{"formula": "NiPS", "sg": "P2_1/c", "xc": "r²SCAN+rVV10", "average volume per atom [Å³ per atom]": 14, "expt.": "NiPS (P213): volume = 14.16 Å³/atom (diffraction)"}
{"formula": "Ti4Mo2CoNi", "sg": "I4/mmm", "xc": "EAM (force field)", "average volume per atom [Å³ per atom]": 16}
{"formula": "Zn2Si2PSb2As", "sg": "C2", "xc": "PBEsol", "average volume per atom [Å³ per atom]": 23}
{"formula": "TiTe4", "sg": "P4/mcc", "xc": "PBEsol", "average volume per atom [Å³ per atom]": 28}
{"formula": "MoWRh6Al4", "sg": "I4/mmm", "xc": "HSE12s", "average volume per atom [Å³ per atom]": 13}
{"formula": "TaNbNiSi2", "sg": "Cm", "xc": "HSE06", "average volume per atom [Å³ per atom]": 14}
{"formula": "AuSb2F12", "sg": "P-1", "xc": "r²SCAN+D3(BJ)", "average volume per atom [Å³ per atom]": 14}
{"formula": "Co2Cu5", "sg": "Immm", "xc": "MACE-MPA-0 (machine-learned potential)", "average volume per atom [Å³ per atom]": 12}
{"formula": "ScCu3Ga2", "sg": "P6_3/mmc", "xc": "PBEsol", "average volume per atom [Å³ per atom]": 14}
{"formula": "Bi5Se8", "sg": "F-43m", "xc": "PET-OMat-S (machine-learned potential)", "average volume per atom [Å³ per atom]": 35}
{"formula": "V4Fe5Al", "sg": "P4/mmm", "xc": "r2SCAN", "remark": "doubtful", "average volume per atom [Å³ per atom]": 12}
{"formula": "Pd2Ge2S4TeSe", "sg": "Cm", "xc": "r²SCAN+rVV10", "average volume per atom [Å³ per atom]": 23}
{"formula": "CaZrIr2Al", "sg": "I-4m2", "xc": "PBEsol", "average volume per atom [Å³ per atom]": 20}
{"formula": "UOs2", "sg": "P6_3/mmc", "xc": "PET-MAD-S 1.6 (machine-learned potential)", "average volume per atom [Å³ per atom]": 17, "expt.": "UOs2 (Fd-3m): volume = 17.68 Å³/atom (diffraction)"}
{"formula": "Sc2ZrO", "sg": "Cmmm", "xc": "r²SCAN+D3(BJ)-ATM", "average volume per atom [Å³ per atom]": 17}
{"formula": "CuCl4", "sg": "C2/m", "xc": "r²SCAN+D3(BJ)", "average volume per atom [Å³ per atom]": 26}